DFT results

Crystal & Space group & Case & Method & Remark & Result & experimental value \\
\hline
B2 WMo & - & (110) face, t_film = 8.9 Å & PBEsol & - & ⟨dNN⟩ 2.657 angstrom; slab thickness between the outermost nuclei 6.573 angstrom; minimum distance between any two atoms 2.641 angstrom & - \\
YScNb2O8 & P2 & - & PBEsol & doubtful & orientationally averaged effective hole mass (harmonic average) 2.369 m_0 & - \\
geikielite (MgTiO3) & R-3 & (0001) surface, 13.9 Å film & PBEsol & - & ⟨dNN⟩ 1.892 angstrom; slab thickness between the outermost nuclei 11.95 angstrom; minimum distance between any two atoms 1.839 angstrom & - \\
aluminum tantalate (AlTaO₄) & P2/c, monoclinic & (001) face, t_film = 7.3 Å & HSE06@PBE & - & calculated smallest direct gap 4.864 eV & - \\
CaCu5-type lanthanum pentanickel & P6/mmm, hexagonal & neutral La-site vacancy, La-rich limit, 36-atom supercell & PBEsol & - & formation enthalpy 4.88 eV & - \\
TiVRuC & P3̄m1, trigonal & - & LDA & - & D(E) averaged from about 0.4 eV below to about 0.4 eV above EF 0.695 states/eV per atom & - \\
Al₂PAs & P3m1, trigonal & neutral Al-site vacancy (site 5 of 6), calculated in a cell of 48 atoms & HSE06 & - & calculated widest DOS gap near the Fermi level EF 1.203 eV; calculated occupied-unoccupied gap 0.000 eV; cell spin magnetic moment 1 Bohr magnetons; largest local magnetic moment (spin contribution) 0.172 Bohr magnetons & - \\
KTiSe₂ & R3m, rhombohedral & (112̄0) face, t_film = 5.6 Å & PBEsol & - & ⟨dNN⟩ 2.660 angstrom; slab thickness between the outermost nuclei 4.930 angstrom; minimum distance between any two atoms 2.440 angstrom & - \\
Cd₃S₂Te & P3̄m1, trigonal & - & PBE & - & D(E) averaged from about 0.2 eV below to about 0.2 eV above EF 0.188 states/eV per atom & - \\
SnSSe & P3m1, trigonal & free-standing 2D crystal, 3-layer slab & rev-vdW-DF2 & doubtful & ionization potential 6.01 eV & - \\
Ti₂WSe₃Te₃ & - & free-standing 2D crystal & PBE & doubtful & electron work function 4.93 eV & - \\
SnPb₂SeTe₂ & P3̄m1, trigonal & (112̄0) face, t_film = 4.4 Å & r2SCAN & - & ionization potential 4.70 eV & - \\
fluorite CdF2 & Fm-3m & (111) surface, 15.9 Å film & PBE & - & specific surface energy 0.32 J m⁻² & - \\
WZ indium phosphide & - & (101̄0) face, t_film = 3.6 Å & r2SCAN & - & calculated bandgap 2.10 eV & InP (P63mc): band gap 1.42 eV (nanostructure, 300 K, photoluminescence) \\
iron palladium (FePd) & R3̄m, rhombohedral & substitutional Ag impurity at the Pd site, 6.25% Ag substitution & PBE & - & D(E) averaged from about 0.4 eV below to about 0.4 eV above EF 0.953 states/eV per atom; spin polarization near the Fermi level -67.09 %; cell spin magnetic moment 51.08 Bohr magnetons; largest local magnetic moment (spin contribution) 2.965 Bohr magnetons & - \\
In₄AlP₃As₂ & R3m, rhombohedral & (112̄0) face, t_film = 4.2 Å & PBE & - & specific surface energy 0.45 J m⁻² & - \\
niobium phosphide (NbP) & I4₁md, tetragonal & (110) face, t_film = 5.8 Å & PBEsol & - & electron work function 3.86 eV & - \\
Hf₃Si₃N₈ & C2, monoclinic & - & PBEsol & - & crystal density 7.536 g/cm³; ⟨dNN⟩ 1.798 angstrom; unit-cell edge length a 9.241 angstrom; unit-cell parameter b 7.334 angstrom; c lattice constant 6.576 angstrom; ∠(a, c) of the conventional cell 133.6 deg & - \\
MnFeSe₂ & P3̄m1, trigonal & - & PET-OMat-S (machine-learned potential) & - & enthalpy of formation -0.24 eV atom⁻¹ & - \\
RuNbO₄ & Cmmm, orthorhombic & substitutional Cl impurity at the O site (next to 2 Nb and 1 Ru), 1 of 16 replaced & PW91 & doubtful: it includes the strain energy of another functional's geometry & substitution energy E_sub 2.17 eV & - \\
cadmium germanium phosphide chalcopyrite & - & - & vdW-DF-cx & - & electron band mass 0.06 m_0 & - \\
HfZrS₆ & Pm, monoclinic & free-standing 2D crystal, 1 monolayer & PBE+D3(BJ) & - & calculated smallest direct gap 1.126 eV & - \\
W2Co3Mo3 & C2 & - & PBEsol & - & V/N 13.5 Å³ per atom & - \\
Al₄As₃P & P4̄3m, cubic & neutral Al-site vacancy, 32-atom supercell, elemental reference states & TPSS & doubtful: it includes the strain energy of another functional's geometry & formation enthalpy 4.36 eV & - \\
SnPb₃CGe₃ & Amm2, orthorhombic & - & PBE+D3(BJ) & doubtful: it includes the strain energy of another functional's geometry & enthalpy of formation 0.61 eV atom⁻¹ & - \\
pyrite-type palladium diselenide & - & (100) face, t_film = 12.4 Å & LDA & - & electron work function 5.13 eV & PdSe2 (puckered pentagonal layered, Pbca): work function 4.88 eV (film, 20 layers, Kelvin probe force microscopy) \\
orthorhombic PtSi & Pnma & (010) surface, 9.0 Å film & MACE-MPA-0 (machine-learned potential) & - & specific surface energy 1.49 J m⁻² & - \\
CaGeSi & R3m, rhombohedral & (112̄0) face, t_film = 9.8 Å & r2SCAN & doubtful: the gap is so narrow that the bands may be crossed or inverted & calculated bandgap 0.10 eV & - \\
Al₂CTe & R3m, rhombohedral & - & PBE & - & lowest zone-center optical phonon frequency (negative if imaginary) 110.1 cm^-1 & - \\
LiScTe2 & R3m & - & PBEsol & - & enthalpy of formation -0.89 eV atom⁻¹ & - \\
W₃Te₅Se & - & free-standing 2D crystal & r2SCAN & - & average in-plane Young's modulus Y2D 95.44 N/m & - \\
Ga₃AsSb₂ & I4̄m2, tetragonal & (100) face, t_film = 4.2 Å & HSE03 & - & ionization potential 5.11 eV & - \\